DFT results

Ga4Mg7Ba2K2F24 (Fd-3m, cubic)
functional: r2SCAN
mean linear thermal expansion at 300 K in the full quasi-harmonic approximation by r2SCAN: 24.0 10⁻⁶/K
share of the positive part of the expansion at 300 K that modes with a negative Grüneisen parameter cancel, by r2SCAN: 0.00 %

Lu2ZrS5 (Pnma)
functional: r²SCAN+rVV10
net magnetic moment: 0.0 μB/atom

YNiSb (F-43m)
functional: r2SCAN
bulk modulus: 98 GPa

barium orthosilicate (I-43d, cubic)
functional: r²SCAN0
remark: without LO-TO splitting
highest zone-center phonon frequency: 955 cm-1
experiment: Ba2SiO4 (Pnma): highest zone-centre phonon 910 cm⁻¹ (powder, Raman)

zinc-blende boron antimonide
functional: r²SCAN+rVV10
density: 6.13 g/cm³
energy above competing phases: 301 meV/atom
cohesive energy: 4.22 eV/atom

RuMgCa4 (F-43m, cubic)
functional: r2SCAN
ratio of the second-greatest to the greatest of the three principal plasma energies: 1
share of sunlight that a flat surface absorbs: 33 %
transmittance of daylight through a film 10 nm thick: 36 %
plasmonic quality −ε1/ε2 at 633 nm: 0.82
reflectance at 633 nm: 68 %
contrast of the reflectance between polarisations at 633 nm: 0 points

ScYTe2Se2 (P21/c, monoclinic)
functional: r2SCAN
density: 5.42 g/cm³
cohesive energy: 4.47 eV/atom

barium aluminum niobate (Fm-3m, cubic)
functional: r2SCAN
density: 6.42 g/cm³
energy above competing phases: 10 meV/atom
cohesive energy: 6.34 eV/atom

InCsSi7Te12 (P1, triclinic)
functional: HSE06
volume: 47 Å³/atom

Al6Zn8Cu3Y2 (R-3m, rhombohedral)
functional: r2SCAN
phonon-limited resistivity at 300 K along the best direction in r2SCAN: 11.44 μΩ cm
ratio of the highest to the lowest resistivity by direction in r2SCAN: 1.53
phonon-limited resistivity at 77 K by Ziman's formula in r2SCAN: 2.12 μΩ cm
rise of the phonon-limited resistivity with temperature at 300 K in r2SCAN: 0.372 % per K
Drude lifetime of the electrons at 300 K: 21.8 fs
plasma energy in r2SCAN: 3.89 eV

Li2Pd3B (P4132)
functional: r2SCAN
volume: 13 Å³/atom
experiment: volume 12.83 Å³/atom (diffraction)

InLuO3(01-12) surface (R-3, rhombohedral)
functional: r2SCAN
ionization energy: 5.4 eV

Sc4PdCaTlNa9O14 (P-1, triclinic)
functional: r2SCAN
formation energy: -2.4 eV/atom

Nb2CN (P63/mmc, hexagonal), spin-orbit: if heavy
functional: anisotropic Eliashberg theory in r²SCAN
superconducting temperature by anisotropic Eliashberg theory in r2SCAN, with any correction for spin-orbit coupling: 6.8 K

CoHoSb (F-43m, cubic), double counting: fixed, bands: r2scan, kelvin: 600
functional: r²SCAN+DMFT at 600 K with a fixed double counting
remark: with mostly assumed scattering
paramagnet's power factor at 600 K by DMFT: 1.1 μW/(cm K²)

MgGe3Te4 (Cm), temperature: 300
functional: r²SCAN+rVV10
lattice thermal conductivity in its best direction at 300 K by the Boltzmann equation in r2SCAN: 2.46 W/(m K)
mean lattice thermal conductivity with one isotope of each element at 300 K by the Boltzmann equation in r2SCAN: 1.99 W/(m K)
share of the heat-carrying phonons' scattering that is by four-phonon collisions at 300 K by the Boltzmann equation in r2SCAN: 17.4 %
free path beyond which half of the heat is carried at 300 K by the Boltzmann equation in r2SCAN: 8.0 nm
lattice thermal conductivity along a at 300 K by the Boltzmann equation in r2SCAN: 1.79 W/(m K)
lattice thermal conductivity along b at 300 K by the Boltzmann equation in r2SCAN: 2.46 W/(m K)

copper(I) sulfide (P-3m1, trigonal)
functional: HSE06+D3
theoretical band gap: 0.0 eV
experiment: Cu2S (P21/c): band gap 1.2 eV (indirect)

InZn3CuS5 (P1, triclinic)
functional: HSE06
complexity factor of the holes in HSE06: 1.2
hole mass in HSE06, in the lightest direction: 0.74 mₑ
hole mass in HSE06, in the heaviest direction: 2.65 mₑ
least vertical distance from the holes' band to the next, near its edge, in HSE06: 0.04 eV
assured complexity factor of the holes in HSE06: 1.2
assured density-of-states mass of the holes in HSE06: 1.43 mₑ

KBa2CoO6 (Ibam, orthorhombic)
functional: r²SCAN+U
theoretical least direct gap: 0.22 eV

CoMn7 (Im-3m, cubic)
functional: r2SCAN
shear modulus: 58 GPa
Young's modulus: 143 GPa

Li5SrMgBi2Sb (R3m)
functional: r²SCAN+rVV10
net magnetic moment: 0.0 μB/atom

As2Te2Se (P21)
functional: HSE06
theoretical least direct gap: 1.20 eV

AlSbSiB3N3Te (P3)
functional: HSE06
theoretical band gap: 1.1 eV

Zr7Ca2O16 (C2/m, monoclinic)
functional: r2SCAN
remark: without LO-TO splitting
highest zone-center phonon frequency: 782 cm-1